{"formula": "Hf4Si3GeO16", "sg": "P-43m, cubic", "xc": "MACE-MPA-0+D3(BJ) (machine-learned potential)", "isotropic shear modulus μ (Hill approximation) [GPa]": 18.93, "E_VRH [GPa]": 53.55, "maximum phonon frequency at Γ (simulation cell) [cm⁻¹]": 1020, "mixing enthalpy with respect to F-43m HfSiO4 and F-43m HfGeO4 [meV per atom]": 1.242, "polycrystalline Poisson's ratio ν (Hill average)": 0.415, "longitudinal sound velocity vl (polycrystalline) [km s⁻¹]": 6.295}
{"formula": "(11-20) ferroelectric LN surface", "sg": "R3c, rhombohedral", "case": "5.1-Å-thick slab", "xc": "GGA-PBEsol", "remark": "doubtful: it includes the strain energy of another functional's geometry", "γ_surf [J m-2]": 1.08}
{"formula": "AlN", "sg": "F-43m", "case": "(110) surface, 6.2 Å film", "xc": "HSE06@PBE", "calculated direct band gap [eV]": 4.001, "measured": "AlN (F-43m): smallest direct gap = 5.93 eV (film, spectroscopic ellipsometry)"}
{"formula": "LiSbTi2O6", "sg": "R3, rhombohedral", "xc": "GGA-PBE", "calculated VBM–CBM gap [eV]": 2.22}